Computed values

| Crystal | Space group | Case | Theory | Remark | Result | experiment |
|---|---|---|---|---|---|---|
| Ni2Cu3 | R-3m | - | PBE | - | magnetic moment per atom 0.14 μB/atom | - |
| HfMoN2 | Imm2, no. 44 | -1% [100] uniaxial strain | PBE | - | maximum distance from N to its first-shell neighbors 2.285 Å; mean transverse strain ε_trans 0.229 % | - |
| In2AlP3 | I-4m2, no. 119 | - | PBE | - | hole effective mass (harmonic mean over directions) 0.202 m_0; Voigt–Reuss–Hill shear modulus 35.72 GPa; Young's modulus E in the Hill approximation 90.98 GPa; elastic stiffness coefficient c11 122.8 GPa; elastic stiffness coefficient c12 28.04 GPa | - |
| CdSn5O6 | P4mm, no. 99 | - | rev-vdW-DF2 | - | ΔEf -1.32 eV/atom | - |
| Ga3AlN4 | Cmmm, no. 65 | - | r2SCAN | without LO-TO splitting | highest-frequency Γ mode without LO–TO splitting 698 1/cm | - |
| cubic Cs3AlF6 | Fm-3m, no. 225 | -1% [111] uniaxial strain | RPBE | - | E_strained − E_unstrained 0.049 meV atom⁻¹; σ_uniaxial (tensile > 0) -0.094 GPa | - |
| 2H-SnS2 | P-3m1 | +1.2% biaxial strain in the (0001) plane | PBE+D3(BJ) | - | static relative permittivity 16.0 | unstrained SnS2 (P-3m1): static permittivity 17.8 (in the basal plane, infrared reflectivity) |
| B6P | R-3m | - | PBE | doubtful | hole effective mass (harmonic mean over directions) 0.716 m_0 | - |
| GaPO4 | I-4, no. 82 | at the lattice parameters of AlPO4 | r2SCAN | - | calculated minimum direct band gap 5.753 eV | unstrained GaPO4 (P3121): band gap 7.1 eV |
| KAuF4 | I4/mcm, no. 140 | - | SevenNet-0 (machine-learned potential) | - | ΔEf -1.76 eV/atom | - |
| PtNiCu2Al4 | Pmmm, no. 47 | - | PBE | - | lattice parameter along the a axis 3.004 Å; lattice constant b 5.927 Å; unit cell dimension c 6.023 Å; ρ_calc 7.570 g/cm^3; average nearest-neighbor distance 2.569 Å; d_min(Al–first shell) 2.546 Å | - |
| Cd2ZnTe3 | Imm2, no. 44 | under biaxial strain of -2% in the (010) plane | PBEsol | - | minimum optical phonon frequency ω_min at the Γ point (imaginary modes negative) 31.19 1/cm | - |
| Mg4Ta2Se9 | P-3c1, no. 165 | - | SevenNet-0 (machine-learned potential) | - | Voigt–Reuss–Hill shear modulus 14.44 GPa; Young's modulus E in the Hill approximation 39.57 GPa; elastic stiffness coefficient c11 74.63 GPa; elastic stiffness coefficient c12 37.85 GPa; elastic stiffness coefficient c13 39.19 GPa; elastic stiffness coefficient c33 75.19 GPa | - |
| Ge2SbGaTe5 | P3m1, no. 156 | - | LDA | without LO-TO splitting | highest-frequency Γ mode without LO–TO splitting 178 1/cm | - |
| GaAl3N4 | P-4m2 | - | r2SCAN | - | volume 10.7 Å^3/atom | - |
| PdAuAgBi | R-3m, no. 166 | at a pressure of 10 GPa | PBE | - | volume 18.2 Å^3/atom | - |